crystal	space group	case	method	remark	result	lab value
Fe<sub>2</sub>PtCo	Pmmm, orthorhombic	at the lattice parameters of Fe<sub>2</sub>PtPd	DFT-PBEsol	-	DOS near E<sub>F</sub> (about ±0.2 eV) 1.079 states/eV per atom; Fermi velocity averaged over the Fermi surface 2.928 10⁵ m/s; spin polarization around the Fermi energy -68.56 %; largest local spin magnetic moment μ<sub>spin</sub> 2.796 μB	-
potassium cobalt fluoride	P4/mmm, tetragonal	uniaxial strain ε = +1.6% along [110]	DFT-PBEsol	-	largest local spin magnetic moment μ<sub>spin</sub> 2.521 μB; E<sub>strain</sub> 0.806 meV per atom; longitudinal stress in uniaxial tension (+) or compression (−) 1.398 GPa	unstrained KCoF3 (P4/mmm): ordered moment 3.33 μB (powder, for Co, neutron diffraction)
Cd	I4/mmm	-	DFT-r2SCAN	-	bulk elastic modulus 52 GPa	Cd (hcp, P63/mmc): bulk modulus 46 GPa (polycrystal, 300 K, isothermal, third-order Birch-Murnaghan fit, high-pressure x-ray diffraction)
Ni2PF	R-3m	-	DFT-PBEsol	-	mass density 6.460 g cm⁻³; mean NN distance 2.231 angstrom; lattice parameter a 2.823 angstrom; c-axis lattice parameter 18.70 angstrom; average nearest-neighbor distance at the 6-coordinate Ni site 2.256 angstrom	-
HfNb<sub>2</sub>TaSi<sub>4</sub>	Pmm2, orthorhombic	-	DFT-PBE	-	DOS near E<sub>F</sub> (about ±0.2 eV) 0.455 states/eV per atom	-
InAlAsSb	R3m	+2.25% shear strain between [0001] and [11-20]	DFT-PBEsol	-	E<sub>strain</sub> 1.048 meV per atom; shear stress τ 0.526 GPa	-
α-lithium aluminate	-	+1% (0001) biaxial strain	DFT-PBEsol	-	volume per atom 8.2 Å³/atom	unstrained LiAlO2 (P41212): volume 10.52 Å³/atom (diffraction)
InGaAl4N6	P3m1	-	PET-MAD-S 1.6 (machine-learned potential)	-	volume per atom 11.4 Å³/atom	-
ScTaInAs	Pmmn, orthorhombic	-	DFT-r2SCAN	-	volume per atom 21.0 Å³/atom	-
MnPdCoNi5	Pmm2	-	DFT-PBEsol	-	lattice parameter a 3.542 angstrom; lattice parameter b 3.557 angstrom; c-axis lattice parameter 7.097 angstrom; mass density 9.541 g cm⁻³; mean NN distance 2.479 angstrom	-
ordered MoS<sub>0.5</sub>Se<sub>1.5</sub>	-	freestanding sheet, under an in-plane biaxial strain of +1.5%	rSCAN	doubtful	CBM depth below vacuum 4.58 eV	-
ZnTe	F-43m	-1.6% uniaxial strain along [001]	PBE0	-	calculated lowest direct bandgap 2.461 eV	unstrained ZnTe (F-43m): band gap 2.3 eV (bulk)
ordered In<sub>0.75</sub>Al<sub>0.25</sub>As	R3m, rhombohedral	-	r2SCAN+D3(BJ)	-	volume per atom 26.6 Å³/atom	-
gold monosulfide	Fm-3m, cubic	-	MACE-MPA-0 (machine-learned potential)	-	VRH shear modulus G 24.82 GPa; modulus of elasticity (Hill average) 69.20 GPa; energy relative to wurtzite -31.97 meV per atom; Poisson's ratio (Voigt–Reuss–Hill average) 0.394; longitudinal sound velocity v<sub>l</sub> (polycrystalline) 3.699 km/s; transverse wave speed c<sub>T</sub> in a polycrystalline solid 1.546 km/s	-
NbWS4	-	sheet	DFT-PBEsol	-	DOS near E<sub>F</sub> (about ±0.2 eV) 0.452 states/eV per atom	-
TiNbSi<sub>4</sub>	Amm2, orthorhombic	uniaxial strain ε = -3% along [001]	DFT-PBEsol	-	lattice parameter a 3.602 angstrom; lattice parameter b 3.547 angstrom; c-axis lattice parameter 13.17 angstrom; mass density 4.996 g cm⁻³; mean NN distance 2.509 angstrom; shortest Ti nearest-neighbour distance 2.570 angstrom	-
C	-	sheet, -1% uniaxial strain in its plane, at right angles to a shortest lattice vector	PET-MAD-S 1.6 (machine-learned potential)	-	E<sub>strain</sub> 2.458 meV per atom; uniaxial stress (tension positive) -3.038 N/m	-
LiNbO3-type zinc metastannate	-	-	DFT-PBEsol	-	calculated lowest direct bandgap 1.201 eV	band gap 3.4 eV
ordered Hf<sub>0.5</sub>Zr<sub>0.25</sub>Ti<sub>0.25</sub>N	P2/m, monoclinic	+1% (100) biaxial strain	DFT-PBEsol	-	longest Zr–X distance (X = first-shell neighbor) 2.260 angstrom; ε<sub>⊥</sub> (normal to the (100) plane) -0.799 %	-
RuIr<sub>2</sub>Ni<sub>3</sub>Si<sub>3</sub>	Amm2, orthorhombic	-	SevenNet-l3i5 (machine-learned potential)	-	min. optical phonon freq. at Γ (imag. as negative) 85.57 cm^-1	-
ZrSiC2	P63mc	-	DFT-PBEsol	-	lattice parameter a 3.285 angstrom; c-axis lattice parameter 11.22 angstrom; mass density 4.539 g cm⁻³; mean NN distance 1.972 angstrom; shortest Si nearest-neighbour distance 1.902 angstrom; longest Si–X distance (X = first-shell neighbor) 1.977 angstrom	-
BaNi<sub>2</sub>GeSn	I4mm, tetragonal	-	DFT-PBE	-	formation energy per atom -0.41 eV per atom	-
InGa<sub>4</sub>BN<sub>6</sub>	P3m1, trigonal	-	DFT-r2SCAN	-	calculated lowest direct bandgap 1.166 eV	-
InVC<sub>2</sub>	P6<sub>3</sub>mc, hexagonal	-	DFT-PBEsol	-	hole eff. mass (directional harmonic avg.) 0.491 m_0	-